At the SevenNet-l3i5+D3(BJ) (machine-learned potential) level, monoclinic CdHgZn2Te4 [Pm] shows a V/N of 31.4 Å³ per atom.
According to DFT (PBEsol), USb [Fm-3m] has a V/N of 28.3 Å³ per atom. As measured, USb (Fm-3m) has a volume of 29.45 Å³/atom (diffraction).
At the SCC-DFTB (tight binding) level, elemental silver ((111) biaxial strain, ε = -1.5%) shows a V/N of 19.0 Å³ per atom. Measurements on unstrained Ag (Fm-3m) find a volume of 17.06 Å³/atom (diffraction).
According to AM05, NbRh2 [I4/mmm] has a V/N of 14.8 Å³ per atom.
According to DFT (PBEsol), Pb2HgS2Cl2 [C2/m] has a V/N of 28.5 Å³ per atom.
At the r2SCAN meta-GGA level, orthorhombic PtAgCu2 [Pmm2] shows a V/N of 14.0 Å³ per atom.
At the DFT (PBEsol) level, monoclinic Ca2GaSe4 [P21/c] shows a V/N of 24.9 Å³ per atom.
According to MACE-MPA-0 (machine-learned potential), cubic silver orthophosphate [P-43m] has a V/N of 15.0 Å³ per atom. Experiment gives Ag3PO4 (P-43n) a volume of 13.68 Å³/atom (diffraction).